Formula & Space group & Case & Functional & Remark & Result & measured \\
\hline
CsCl-type CsI & Pm-3m & at 1.5 GPa & GW (G₀W₀@LDA) & - & theoretical band gap E$_{g}$ 5.85 eV & CsI (Pm-3m) at ambient pressure: band gap = 6.0 eV \\
MgLa2O4 & I4/mmm & - & LAK & - & directionally averaged hole effective mass (harmonic mean) 1.812 m0 & - \\
trigonal Mn$_{3}$Te$_{4}$Zn & No. 164 & lattice parameters set to CdMn$_{3}$Te$_{4}$ values & DFT (LDA) & - & electronic DOS in a window of about ±0.2 eV centered on the Fermi energy 0.735 states/eV per atom; spin polarization near E$_{F}$ -5.78 %; highest spin moment of any atom 3.888 μB & - \\
ZnSn3O4 & P4mm & - & PBE+D3(BJ)+U & - & theoretical minimum vertical band gap 1.341 eV & - \\
Cr3SnO8 & Pmmm & - & DFT (LDA) & - & net magnetic moment μ 0.50 μB/atom & - \\
HfMoSe2Te2 & P2/m & - & MACE-MPA-0 (machine-learned potential) & - & G$_{H}$ 17.90 GPa; E$_{VRH}$ 44.06 GPa; Poisson's ratio (Voigt–Reuss–Hill average) 0.231; isotropic aggregate V$_{P}$ 2.638 km/s; transverse elastic wave velocity in the polycrystal 1.560 km/s; elastic Debye temperature θ$_{D}$ 174.0 K & - \\
Pb2Ga & I4/mmm & - & MACE-MPA-0 (machine-learned potential) & - & G$_{H}$ 7.63 GPa; E$_{VRH}$ 21.56 GPa; elastic constant C$_{11}$ 52.17 GPa; elastic constant C$_{12}$ 31.71 GPa; elastic constant C$_{13}$ 38.69 GPa; elastic constant C$_{33}$ 46.27 GPa & - \\
rhombohedral CoGe$_{2}$PtSi$_{2}$ & No. 166 & - & DFT-PBE & - & total DOS at the Fermi energy 0.234 states/eV per atom & - \\
tetragonal cerium dioxide & No. 136 & - & DFT-PBE & without LO-TO splitting & maximum zone-center phonon frequency (no LO-TO splitting) 617 1/cm & CeO2 (cubic fluorite, Fm-3m): highest zone-centre phonon = 464 cm⁻¹ (ceramic, 300 K, Raman scattering) \\
monoclinic LuScSe$_{7}$Si$_{2}$ & No. 5 & P = 8 GPa & DFT-r2SCAN & - & theoretical band gap E$_{g}$ 1.21 eV & - \\
orthorhombic HfReV & No. 74 & - & DFT-PBEsol & - & length of lattice vector a 5.152 Å; lattice parameter b 5.183 Å; c-axis lattice parameter 7.284 Å; ρ 14.20 g/cm^3; mean distance to the closest neighbouring atom 2.725 Å; minimum first-shell distance around V 2.576 Å & - \\
cubic indium fluoride & No. 221 & - & CHGNet 0.3.0+D3(BJ) (machine-learned potential) & - & V/N 18.1 Å³ per atom & InF3 (R-3c): volume = 15.19 Å³/atom (diffraction) \\
TaC & P3m1 & at 8 GPa & DFT-PBEsol & - & volume strain ε$_{V}$ -3.165 % & - \\
tetragonal tungsten disilicide & - & - & optB88-vdW & - & V/N 14.0 Å³ per atom & volume = 13.48 Å³/atom (diffraction) \\
hexagonal indium nitride & No. 194 & - & DFT-r2SCAN & - & theoretical band gap E$_{g}$ 0.00 eV & InN (P63mc): band gap = 0.7 eV (300 K, direct) \\
tetragonal Ca$_{2}$HfO$_{6}$Ru & No. 87 & - & MACE-MPA-0 (machine-learned potential) & - & lowest ω$_{opt}$(Γ) (< 0 if imaginary) -130.4 1/cm & - \\
hexagonal SSeTi & No. 186 & - & PBE+D3(BJ) & - & ρ 4.473 g/cm^3; mean distance to the closest neighbouring atom 2.467 Å & - \\
monoclinic N$_{2}$OSiTi & No. 9 & P = 4 GPa & DFT-PBEsol & doubtful & CBM effective mass 3.22 m0 & - \\
LuTaO4 & Cmmm & - & DFT (LDA) & doubtful & CBM effective mass 0.86 m0 & - \\
monoclinic O$_{3}$ScY & No. 8 & - & DFT-PBEsol & - & V/N 13.3 Å³ per atom & - \\
orthorhombic C$_{4}$NiTa$_{3}$ & No. 71 & - & LAK & doubtful: it includes the strain energy of another functional's geometry & E$_{form}$ -0.08 eV/atom & - \\
orthorhombic Si$_{4}$Ti$_{2}$VZr & No. 47 & - & DFT (LDA) & - & K$_{0}$ 152 GPa & - \\
monoclinic Ni$_{2}$PdPt & No. 12 & - & SevenNet-0 (machine-learned potential) & - & V/N 13.5 Å³ per atom & - \\
Hf2ZrMoN4 & P3m1 & at 5 GPa & DFT-r2SCAN & - & electronic DOS in a window of about ±0.2 eV centered on the Fermi energy 0.367 states/eV per atom & - \\
tetragonal HgI$_{4}$Mg & No. 115 & under biaxial strain of -1.5% in the (001) plane & r²SCAN+D3(BJ) & - & theoretical minimum vertical band gap 2.229 eV & - \\
tetragonal KO$_{6}$TiZr$_{2}$ & No. 123 & - & DFT (LDA) & - & net magnetic moment μ 0.10 μB/atom & - \\
tetragonal Al$_{2}$Ni & No. 139 & - & DFT-r2SCAN & without LO-TO splitting & maximum zone-center phonon frequency (no LO-TO splitting) 458 1/cm & - \\
Ta2O5 & Cmmm & +1% biaxial strain in the (100) plane & HSE06@PBE & - & theoretical band gap E$_{g}$ 3.93 eV & unstrained Ta2O5 (phase not stated): band gap = 4.1 eV (approximate value) \\
orthorhombic GeNi$_{2}$Si & No. 25 & - & DFT-PBE & - & length of lattice vector a 2.567 Å; lattice parameter b 3.600 Å; c-axis lattice parameter 5.970 Å; ρ 6.565 g/cm^3; mean distance to the closest neighbouring atom 2.376 Å & - \\
LiGaO2 & P4/mmm & +0.8% uniaxial strain along [001] & GW (G₀W₀@PBEsol) & - & theoretical minimum vertical band gap 3.431 eV & unstrained LiGaO2 (orthorhombic, Pna21): band gap = 5.6 eV \\
orthorhombic GeSi$_{2}$Sn & No. 25 & shear strain of +4.5% between the [100] and [001] directions & DFT (LDA) & without LO-TO splitting & maximum zone-center phonon frequency (no LO-TO splitting) 455 1/cm & - \\
Ge2VSbTe5 & P3m1 & - & rev-vdW-DF2 & - & V/N 27.8 Å³ per atom & - \\